Calculated properties

| Compound | Space group | System | experimental value | Functional | Remark | Mean atomic volume [Å³/atom] |
|---|---|---|---|---|---|---|
| ordered CaS0.5Se0.5 | R-3m, rhombohedral | -1.5% (0001) biaxial strain | - | OFR2 | - | 23 |
| Al3BN2P2 | Cm | - | - | SG4 | - | 13 |
| ScGe2SbSe5 | Cm, monoclinic | - | - | PET-OMat-S (machine-learned potential) | - | 26 |
| Ta3Ru | Pm-3n, cubic | - | - | rMS-RPBEl | - | 17 |
| MgWRh2 | P4/mmm, tetragonal | +4.5% (100) biaxial strain | - | DFT-HSE06 | - | 16 |
| CTe2 | Pa-3, cubic | P = 1.5 GPa | - | r2SCAN+D3(BJ) | - | 32 |
| rhombohedral Bi2Se3 | - | +2.4% axial strain in the [11-20] direction | unstrained Bi2Se3 (R-3m): volume 28.38 Å³/atom (diffraction) | optB88-vdW | - | 30 |
| ScNaSe2 | R3m, rhombohedral | - | - | DFT-r2SCAN | - | 26 |
| Heusler VRu2Ga | - | - | - | DFT-r2SCAN | - | 13 |
| Ag3AlB8 | P6/mmm, hexagonal | - | - | MACE-MPA-0 (machine-learned potential) | - | 10 |
| SnPbGe3Si3 | Pm, monoclinic | -1.6% (001) biaxial strain | - | PBEsol0 | - | 24 |
| CuAu | Pmma, orthorhombic | - | CuAu (P4/mmm): volume 14.39 Å³/atom (diffraction) | DFT-PBEsol | - | 14 |
| Fr2CuAgO4 | Amm2, orthorhombic | - | - | DFT-HSE06 | - | 24 |
| Pb3MgSe2Te2 | R3m, rhombohedral | -1% (10-10) biaxial strain | - | DFT (LDA) | - | 28 |
| Au2Al | C2/m, monoclinic | - | - | PET-OMAD-S (machine-learned potential) | - | 17 |
| ordered TiGe0.5Si1.5 | P4/nmm, tetragonal | - | - | PET-OMAD-S (machine-learned potential) | - | 14 |
| Rb2CaThO4 | P2/m, monoclinic | +3.6% (010) biaxial strain | - | PET-OMat-S (machine-learned potential) | - | 20 |
| Ca2HfZrO6 | C2/m | - | - | MACE-MPA-0 (machine-learned potential) | - | 13 |
| Sc3RuAg2 | P4/mmm, tetragonal | - | - | DFT-r2SCAN | - | 19 |
| In2SnPb | I-4m2, tetragonal | +1% axial strain in the [010] direction | - | DFT-PBEsol | - | 27 |
| Mg5Y | P2/m, monoclinic | - | - | DFT-r2SCAN | - | 24 |
| WRuCoNi | Pmmm, orthorhombic | - | - | DFT-HSE06 | doubtful | 13 |
| Li4Sr3SnSiN6 | Cm, monoclinic | - | - | DFT-r2SCAN | - | 13 |
| orthorhombic NiGe | Pnma, orthorhombic | +2% axial strain in the [001] direction | unstrained NiGe (Pnma): volume 13.40 Å³/atom (diffraction) | DFT-r2SCAN | - | 13 |